DFT results

CdCl2-type CoCl2, on the r2SCAN+U+rVV10 structure / r2SCAN+U+rVV10 with independent particles and G0W0's gap, at 589 nm / refractive index (RI) 1.99 / Δn 0.0809 [experimental value: refractive index = 1.51 (at 630 nm)]
rhombohedral CsGeCl3 (space group #160), on the r2SCAN+rVV10 structure / HSE06 with spin-orbit coupling / calculated minimum direct band gap 2.35 eV
Rb3Sb2Br9 (space group #164) / revPBE+D3 / mean atomic volume 36.7 A^3/atom [experimental value: volume = 37.89 Å³/atom (diffraction)]
KTP-type TlTiO(PO4) / PBEsol / E_form -2.41 eV/atom